DFT results

r²SCAN+D4 run on ordered Ba0.5Sr0.5FCl (Imma), +1% uniaxial strain parallel to [010] finished: electron band mass = 0.57 m0
DFT (PBE) run on Fe3GaGeMn3 (P4mm), (001) in-plane biaxial strain of +1.5% finished: calculated band gap = 0.00 eV
DFT (r2SCAN) run on ordered Ga0.5Al0.5P0.5Sb0.5 (P3m1) (remark: doubtful: it includes the strain energy of another functional's geometry) finished: formation energy per atom = -0.30 eV per atom
DFT (PBEsol) run on ordered Ge0.25Si0.75O2 (R3m) finished: volume per atom = 18.3 Å³ per atom
vdW-DF2 run on TaVO4 (Cmmm) finished: calculated band gap = 0.00 eV
HSE06@PBE run on W2Se3S, sheet (remark: doubtful) finished: electron affinity χ = 3.11 eV
DFT (PBE) run on C3Si2Sn (Cmc21) (remark: doubtful) finished: electron band mass = 0.31 m0
DFT (PBE) run on ILaS4Ti2 (P4/mmm), constrained to the YTi2S4I lattice finished: N(E) within ~0.2 eV of EF = 0.525 states/eV per atom
DFT (PBEsol) run on monoclinic BLiO2, -2.25% uniaxial deformation along [001], cell otherwise fixed finished: electron band mass = 0.62 m0
DFT (PBEsol) run on AlLi2NiO4 (C2/m), (001) in-plane biaxial strain of +1.5% finished: N(E) within ~0.2 eV of EF = 0.213 states/eV per atom, spin polarization near the Fermi level = 99.82 %, maximum local spin moment = 0.734 μ_B, strain energy = 2.685 meV per atom, mean in-plane stress σ∥ (positive = tensile) = 3.764 GPa
rev-vdW-DF2 run on ordered Nb0.25Ta0.75Si (Pmm2), constrained to the ZrTa3Si4 lattice finished: N(E) within ~0.2 eV of EF = 0.402 states/eV per atom
DFT (PBEsol) run on STeTi, 2D sheet, in-plane uniaxial ε = -0.75%, ⊥ shortest lattice translation finished: N(E) within ~0.2 eV of EF = 0.317 states/eV per atom, strain energy = 0.570 meV per atom, uniaxial membrane stress (negative in compression) = -0.458 N/m
DFT (PBE) run on cubic SeZn finished: electron band mass = 0.09 m0; vs measured: electron mass 0.16 m_e (298 K, density-of-states)
DFT (PBEsol) run on GeN8PbSi4 (Pm) finished: average distance from the Pb site to its 4 nearest neighbors = 2.084 angstrom
DFT (PBE) run on AlGaInP3 (Cm), -1.5% uniaxial strain parallel to [010] finished: longest P bond length in the first coordination shell = 2.575 angstrom, strain averaged over the two transverse directions = 0.360 %
DFT (r2SCAN) run on Pb4SSeTe2 (Pmm2) (remark: doubtful) finished: electron band mass = 0.18 m0
DFT (PBE) run on B2CaLi4O6 (Pnnm), (100) in-plane biaxial strain of +3% finished: lattice constant a = 7.963 angstrom, b = 9.598 angstrom, unit-cell edge length c = 3.610 angstrom, crystal density = 2.232 g/cm^3, avg. NN distance rNN = 1.658 angstrom, distance from calcium to the closest atom in its first coordination shell = 2.377 angstrom; vs measured: B2CaLi4O6 (Pnnm): a = 8.095 Å (powder, diffraction, on the paper's own axes)
rVV10 run on HgPbSe2 (P-6m2) finished: formation energy per atom = -0.10 eV per atom
PBE+D3 run on B2InSb3 (Imm2) (remark: doubtful) finished: N(E) within ~0.2 eV of EF = 0.083 states/eV per atom
PET-OMat-S+D3(BJ) (machine-learned potential) run on ordered In0.75Ga0.25Se0.75S0.25 (P3m1) finished: lowest zone-centre optic mode frequency (negative when imaginary) = 19.02 1/cm
PET-OMat-S (machine-learned potential) run on Mn2Cl3Br3, sheet (remark: without LO-TO splitting) finished: highest optical phonon frequency at Γ = 290 1/cm
DFT (PBEsol) run on ordered SrHf0.5Ti0.5O3 (Pmm2), (010) in-plane biaxial strain of +3% (remark: doubtful) finished: electron band mass = 1.30 m0
PET-OMat-S (machine-learned potential) run on ordered Sc0.75Ga0.25N (P4/mmm), constrained to the Sc3InN4 lattice finished: lowest zone-centre optic mode frequency (negative when imaginary) = -120.7 1/cm
DFT (r2SCAN) run on cubic Sn3Y, -2.4% uniaxial strain parallel to [111] finished: volume per atom = 25.7 Å³ per atom